Simulation summary

c-ZrO₂ by PBEsol -> ν_VRH 0.298, polycrystalline P-wave velocity 8.459 km/s, speed of sound (shear waves, polycrystal) 4.538 km/s, Debye temperature from elastic constants 680.3 K [experiment: Poisson's ratio = 0.31 (cubic, 298 K); ZrO2 (phase not stated): longitudinal speed of sound = 7020 m/s (ceramic, sample density 5.70 g/cm3), transverse speed of sound = 3660 m/s, or 3.66 km/s (ceramic, sample density 5.70 g/cm3)]
In3GaP4 [P-43m], on the lattice of In3GaAs4 by r2SCAN+rVV10 -> ν_VRH 0.187, polycrystalline P-wave velocity 4.738 km/s, speed of sound (shear waves, polycrystal) 2.940 km/s, Debye temperature from elastic constants 323.0 K
half-Heusler LuNiSb [F-43m] by PBEsol -> ν_VRH 0.240, polycrystalline P-wave velocity 4.466 km/s, speed of sound (shear waves, polycrystal) 2.613 km/s, Debye temperature from elastic constants 319.8 K [experiment: longitudinal speed of sound = 4.5 km/s (polycrystal, 295 K, ultrasonic pulse measurement), transverse speed of sound = 2.585 km/s (polycrystal, 295 K, ultrasonic pulse measurement)]
rock-salt PbSe [Fm-3m] by r2SCAN+rVV10 -> ν_VRH 0.266, polycrystalline P-wave velocity 3.446 km/s, speed of sound (shear waves, polycrystal) 1.947 km/s, Debye temperature from elastic constants 210.2 K [experiment: Poisson's ratio = 0.29 (300 K, from measured sound speeds, ultrasonic pulse-echo), longitudinal speed of sound = 3200 m/s (300 K, ultrasonic pulse-echo), transverse speed of sound = 1750 m/s, or 1.75 km/s (300 K, ultrasonic pulse-echo), Debye temperature = 156 K (0 K)]